Simulation summary

Formula & Symmetry & Theory & Atomic volume [A^3/atom] & experiment \\
\hline
CeYSc$_{2}$O$_{6}$ & Pmc2$_{1}$ & r2SCAN+U & 13 & - \\
Gd$_{2}$Ni & Pnma & DFT-PBE & 24 & - \\
tetragonal Mo2B & I4/mcm & DFT-PBE & 12 & volume = 12.15 Å³/atom (diffraction) \\
L12 MnNi$_{3}$ & Pm-3m & DFT-PBE & 11 & volume = 11.60 Å³/atom (diffraction) \\
Li$_{3}$Fe$_{2}$O$_{5}$ & P1 & r2SCAN+U & 9 & - \\
MnAl$_{3}$O$_{6}$ & P-1 & DFT-PBE & 10 & - \\
CuAl2-type Ta2Ni & I4/mcm & DFT-PBE & 16 & volume = 15.69 Å³/atom (diffraction) \\
rock-salt rubidium fluoride & - & DFT-PBE & 24 & volume = 22.43 Å³/atom (diffraction) \\
K$_{2}$Ni$_{3}$Se$_{4}$ & Fddd & DFT-PBE & 24 & - \\
KLaSiS$_{4}$ & P2$_{1}$ & DFT-r2SCAN & 26 & - \\
BeSiF$_{6}$ & Imm2 & r2SCAN0 & 11 & - \\
ordered YMg$_{1.5}$Zn$_{1.5}$ & R3m & DFT-r2SCAN & 21 & - \\